First-principles data

tetragonal iron boride FeB (space group I41/amd) by DFT-r2SCAN -> net spin moment 1.06 μB per atom; vs experiment: FeB (FeB type, Pnma): saturation moment per atom 0.56 μB (bulk magnetic measurements)
monoclinic silver nickel chromium selenide Ag2NiCr2Se6 (space group C2/m), neutral Se vacancy defect (site 2 of 2), 33 atoms/cell by DFT-r2SCAN -> D(E) averaged from about 0.4 eV below to about 0.4 eV above EF 0.273 states/eV per atom, total spin magnetic moment of the cell 0.083 Bohr magnetons, largest local spin magnetic moment μ_spin 3.055 Bohr magnetons
tetragonal Mg-Y-Sc compound Mg3Y2Sc (space group P4/mmm) by mTASK -> D(E) averaged from about 0.2 eV below to about 0.2 eV above EF 0.849 states/eV per atom
rhombohedral hafnium vanadium carbide HfV3C4 (space group R-3m), (11-20) surface, thickness t = 6.0 Å by r2SCAN+SOC -> work function 3.90 eV
RhAgTe4 (space group P2/m) by MS0 -> D(E) averaged from about 0.4 eV below to about 0.4 eV above EF 0.336 states/eV per atom
tetragonal NbO4Y (space group I41/a) by DD-r2SCANH -> calculated energy band gap 6.16 eV; vs experiment: NbO4Y (C2/c): optical gap 4.4 eV (at an unstated temperature, from Tauc plots of transmittance, on a single crystal)
Cs3RbPt2Bi4 (space group Amm2) by DFT-PBEsol (remark: doubtful) -> directionally averaged hole effective mass (harmonic mean) 0.241 m_e
rhombohedral Ca-Ir-Rh compound Ca2IrRh3 (space group R-3m), Mn replacing Ir, 1 of 4 replaced by DFT-PBEsol -> D(E) averaged from about 0.4 eV below to about 0.4 eV above EF 0.955 states/eV per atom, spin polarization P close to the Fermi level 0.52 %, total spin magnetic moment of the cell 4.607 Bohr magnetons, largest local spin magnetic moment μ_spin 3.362 Bohr magnetons
cubic Hf-Fe-Rh-Al compound HfFeRhAl (space group F-43m) by SevenNet-l3i5 (machine-learned potential) -> modulus of rigidity (Hill average) 55.26 GPa, Young's modulus (Voigt–Reuss–Hill average) 152.3 GPa, c11 260.2 GPa, c12 182.3 GPa, c44 69.86 GPa, Poisson's ratio (Voigt–Reuss–Hill average) 0.378
SnGe4 (space group C2/m), neutral Ge vacancy (site 3 of 4), 30-atom cell, Sn-rich by DFT-PBEsol (remark: doubtful: it relaxed to a cell whose proportions differ from the given one's by over 8%) -> formation enthalpy 1.89 eV
monoclinic platinum silver boride Pt2AgB (space group P21/m), (100) surface, thickness t = 11.2 Å by AM05 -> D(E) averaged from about 0.2 eV below to about 0.2 eV above EF 0.322 states/eV per atom
orthorhombic sodium gold cobalt oxide Na2AuCoO4 (space group Amm2), (010) surface, thickness t = 5.4 Å by DFT-HSE06 (remark: not the ground state) -> net spin moment 0.25 μB per atom
AgCu3 (space group P4/mmm), (110) surface, 7.6 Å film by DFT (LDA) (remark: doubtful) -> D(E) averaged from about 0.2 eV below to about 0.2 eV above EF 0.338 states/eV per atom
PdGeSe4 (space group P2/m) by MS-B86bl -> calculated energy band gap 0.00 eV
In6Ga2As5Sb3 (space group Cm), neutral Sb-on-As antisite (site 5 of 5), 32-atom cell, from the pure elements by DFT-HSE06 (remark: doubtful: it includes the strain energy of another functional's geometry) -> formation enthalpy 0.41 eV
tetragonal hafnium tin oxide HfSnO4 (space group I41/amd) by DFT-PBEsol -> volume 12.9 A^3/atom